Calculated properties

- Al6As5Sb [R3], Sn substituting for Sb, 1 in 4: r2SCAN+D3(BJ) (remark: doubtful) total magnetization of the cell 0.500 Bohr magnetons, max. atomic spin moment ms 0.065 Bohr magnetons
- TiMnCoPt [F-43m], Nb substituting for Ti, 1 in 8: DFT-PBEsol ΔE_sub 1.02 eV
- SrMoF6 [C2, No. 5]: DFT-PBEsol unit-cell edge length a 5.423 Å, unit-cell edge length b 9.393 Å, c-axis length 5.302 Å, ρ 3.659 g/cc, average nearest-neighbor distance ⟨dNN⟩ 2.016 Å, average distance from Mo to its 6 nearest neighbors 1.958 Å
- Nb2Cu3Al [P6_3/mmc, No. 194]: DFT (r2SCAN) enthalpy of formation -0.16 eV atom⁻¹
- BeHg3Te4 [P-43m], Ga substituting for Hg, 1 in 12: MACE-MPA-0 (machine-learned potential) ΔE_sub 0.01 eV
- RbHS [Cmcm], (100) surface, 9.8 Å film: DFT (r2SCAN) γ_surf 0.20 J/m²
- Sb2AsS2 [C2/m, No. 12]: hybrid DFT (HSE06) calculated largest eigenvalue gap in the neighborhood of the Fermi level 0.653 eV, calculated E_gap (HOMO-LUMO) 0.653 eV
- Ir2Cu3Al5 [C2/m, No. 12]: r2SCAN+SOC N(E) within ~0.4 eV of EF 0.298 states/eV per atom
- Mg2Zn6SeS3Te4 [Fmm2]: SevenNet-l3i5 (machine-learned potential) arithmetic mean of the Voigt and Reuss shear moduli 19.74 GPa, Hill Young's modulus EH 52.38 GPa, largest normal-mode wavenumber at the simulation cell's Brillouin-zone center 313.8 cm⁻¹, ΔH_mix relative to MgZn3Se2Te2 (Pmm2) and MgZn3S2Te2 (Pmm2) 5.269 meV/atom, isotropic Poisson ratio (VRH) 0.327, polycrystalline P-wave velocity 4.137 km/s
- GeS [P3m1], sheet, 1 layer: EV93 (remark: doubtful) conduction band minimum below the vacuum level 3.50 eV [lab value: GeS (Pnma): electron affinity 4.11 eV (photoemission ionisation energy minus band gap)]
- (1 0 0)-oriented Mg2LaPd2 surface [I4/mmm, No. 139], film thickness 6.2 Å: r2SCAN+SOC WF 3.59 eV
- (1 1 0)-oriented VNi2Zn surface [P4/mmm, No. 123], film thickness 7.2 Å: r2SCAN+rVV10 γ_surf 2.73 J/m²
- Pt3Pd [P63/mmc], (0001) surface, 4.6 Å film: HISS calculated band-gap energy 0.00 eV
- indium vanadate-V, C(O) center (4-fold site), 1 out of 32: hybrid DFT (HSE06) (remark: doubtful: the cells may differ in a second way, such as a distortion that only some of them made, so their differences needn't come from the stated change) ΔE_sub 5.29 eV
- (1 0 0)-oriented Ba2AgSbO6 surface [I4/m, No. 87], film thickness 8.4 Å: vdW-DF-cx conduction band minimum below the vacuum level 5.22 eV
- CaNi3Al2 [P6/mmm, No. 191], Ba(Ca) center, 1 out of 6: hybrid DFT (HSE06) ΔE_sub 1.09 eV
- Sc2Pt5Ge [Pbam, No. 55]: PET-MAD-S 1.6 (machine-learned potential) arithmetic mean of the Voigt and Reuss shear moduli 55.78 GPa, Hill Young's modulus EH 150.0 GPa, isotropic Poisson ratio (VRH) 0.345
- (11-20)-oriented K2CuIrH6 surface [P-3m1, No. 164], film thickness 8.4 Å: DFT-PBEsol conduction band minimum below the vacuum level 2.22 eV
- YPd7Si2 [I4/mmm, No. 139], H(i)^0 center, 30-atom supercell, elemental reference states: DFT (r2SCAN) defect formation energy 0.17 eV
- (1 0 0)-oriented CuZn8 surface [I4/mmm, No. 139], film thickness 8.0 Å: DFT (r2SCAN) WF 4.27 eV
- Mn3WO6 [R3, No. 146], V(O)^0 center (site 2 of 2), 40-atom simulation cell: r2SCAN+rVV10 total magnetization of the cell 20 Bohr magnetons, max. atomic spin moment ms 4.325 Bohr magnetons
- (11-20)-oriented Cd2Zn2S3Te surface [R3m, No. 160], film thickness 4.0 Å: DFT-PBEsol γ_surf 0.22 J/m²
- Y8GeP3Te4 [R-3m], neutral Y interstitial, 32-atom cell, from the pure elements: PET-OMat-S (machine-learned potential) defect formation energy 4.04 eV
- Nb3Ni5Sb5 [C2], (100) surface, 13.8 Å film: DFT (LDA) (remark: doubtful: the k-mesh, or the interpolation on it, may be too coarse) WF 4.42 eV
- U3As4 [I-43d]: DFT-PBEsol N(E) within ~0.4 eV of EF 2.105 states/eV per atom, spin polarization near the Fermi level 74.86 %, max. atomic spin moment ms 1.718 Bohr magnetons [lab value: ordered moment 1.71 μB (Th3P4 type, for U)]
- ZrGeSiN4 [I2_12_12_1, No. 24], Al(Ge) center, 1 out of 4: r2SCAN+D3(BJ) calculated largest eigenvalue gap in the neighborhood of the Fermi level 2.825 eV, calculated E_gap (HOMO-LUMO) 0.000 eV
- Sr2RhPtN [P4/mmm, No. 123]: MS-PBEl N(E) within ~0.4 eV of EF 0.387 states/eV per atom
- Ni4AgIn [F-43m, No. 216], Pd(Ag) center, 1 out of 4: PET-OMAD-S (machine-learned potential) (remark: not the ground state) ΔE_sub -0.62 eV
- (10-10)-oriented tellurium trioxide surface [R-3c, No. 167], film thickness 5.7 Å: DFT (r2SCAN) conduction band minimum below the vacuum level 7.51 eV
- (11-20)-oriented GaAl3N2P2 surface [P3m1, No. 156], film thickness 8.7 Å: HISS ionization potential 5.80 eV
- Au4Si, slab cut parallel to the (110) plane, ca. 8 Å thick, outermost gold exchanged for copper: hybrid DFT (HSE06) calculated band-gap energy 0.29 eV
- MnNi2 [I41/amd], (001) surface, 21.5 Å film: DFT (r2SCAN) magnetization M 1.64 μB/atom